Simulation summary

CsAlBrF2 (Imm2)
functional: PET-MAD-S 1.6 (machine-learned potential)
lowest Γ-point phonon frequency excluding acoustic modes (imaginary reported as negative): 16.77 cm-1

LiAgF4 (P21/c), uniaxial strain ∥ [100]: +4.5%, transverse dimensions constant
functional: r²SCAN
E_strained − E_unstrained: 6.323 meV atom⁻¹
longitudinal stress in uniaxial tension (+) or compression (−): 3.190 GPa

cubic K2ReBr6, +2.4% biaxial strain parallel to (001)
functional: HSE06@PBE
remark: not the ground state
magnetic moment: 0.33 μ_B/atom

ErS (Fm-3m)
functional: GGA-PBEsol
remark: not the ground state
magnetic moment: 1.10 μ_B/atom

wurtzite ZnO (P63mc), +3% [11-20]/[0001] shear strain
functional: PBEsol+D3(BJ)
computed Eg^dir: 0.647 eV
experiment: unstrained ZnO (P63mc): band gap 3.28 eV (powder, 300 K, photoluminescence)

Au3Cu3Sn2 (Amm2)
functional: GGA-PBEsol
average DOS within approximately ±0.2 eV of the Fermi level: 0.271 states/eV per atom

BaNiOSe (Cmcm), +0.5% [100] uniaxial strain
functional: GGA-PBE
a-axis length: 4.125 angstrom
b-axis lattice constant: 12.78 angstrom
lattice parameter c: 6.237 angstrom
volumetric mass density: 5.877 g cm⁻³
mean distance to the closest neighbouring atom: 2.286 angstrom
shortest Se nearest-neighbour distance: 2.356 angstrom

cubic perovskite BiGaO3
functional: HSE06@PBE
computed electronic band gap: 2.74 eV

wurtzite Si0.5Ge0.5
functional: SCAN
computed electronic band gap: 0.67 eV
experiment: Si0.5Ge0.5 (alloy, amorphous): optical gap 1.43 eV (film, hydrogenated a-Si,Ge:H, about 50 at.% Ge, magnetron sputtered, Tauc plot)

CaFCl (P63/mmc), +1% biaxial strain in the (11-20) plane
functional: GGA-PBE
remark: without LO-TO splitting
top zone-centre optical mode: 321 cm-1

ZrW2NbC4 (Pmm2), at 5 GPa
functional: GGA-PBEsol
average volume per atom: 11.0 Å3/atom

ordered Hf0.5Zr0.5Se2, 2D form
functional: rSCAN
valence band maximum below the vacuum level: 5.84 eV

GaSe, 2D form
functional: HSE06@PBE
computed electronic band gap: 2.96 eV

Bi2InSbSe6 (R3m)
functional: r²SCAN+rVV10
electron effective mass: 0.17 m0

W3Co3SnGeSi2 (Pm)
functional: GGA-PBEsol
average DOS within approximately ±0.2 eV of the Fermi level: 0.636 states/eV per atom

CaSrSn2O6 (P4/mmm)
functional: MACE-MPA-0+D3(BJ) (machine-learned potential)
ΔEf: -2.41 eV atom⁻¹

BN (P-6m2), -1% biaxial strain in the (0001) plane
functional: GFN1-xTB (tight binding)
computed electronic band gap: 4.05 eV
experiment: unstrained BN (P-6m2): optical gap 6.04 eV (deep-UV cryogenic micro-photoluminescence of the exciton)

NaSn3 (Pm-3m), +2.4% [001] uniaxial strain
functional: r²SCAN
average DOS within approximately ±0.2 eV of the Fermi level: 0.430 states/eV per atom
longitudinal stress in uniaxial tension (+) or compression (−): 0.556 GPa

SbGaSe2Te (Pm), +4.5% [100] uniaxial strain
functional: PBE+D3(BJ)
a-axis length: 7.220 angstrom
b-axis lattice constant: 3.892 angstrom
lattice parameter c: 9.527 angstrom
volumetric mass density: 6.123 g cm⁻³
mean distance to the closest neighbouring atom: 2.715 angstrom
shortest Ga nearest-neighbour distance: 2.533 angstrom

AgBiO2 (R-3m)
functional: GGA-PBE
average volume per atom: 18.9 Å3/atom

GaAl4P4As (R3m), at 6 GPa
functional: PET-OMat-S (machine-learned potential)
average volume per atom: 20.0 Å3/atom

Cs2SnBr3I3 (Fmm2), -2.4% biaxial strain parallel to (100)
functional: GGA-PBE
E_strained − E_unstrained: 1.834 meV atom⁻¹
average in-plane stress (tensile positive): -0.293 GPa

LiPO2H2 (C2/m)
functional: PBE+D3(BJ)
computed electronic band gap: 5.20 eV

Ti3MoSi3Ge (Pm)
functional: DFT-LDA
remark: doubtful: it includes the strain energy of another functional's geometry
ΔEf: -0.47 eV atom⁻¹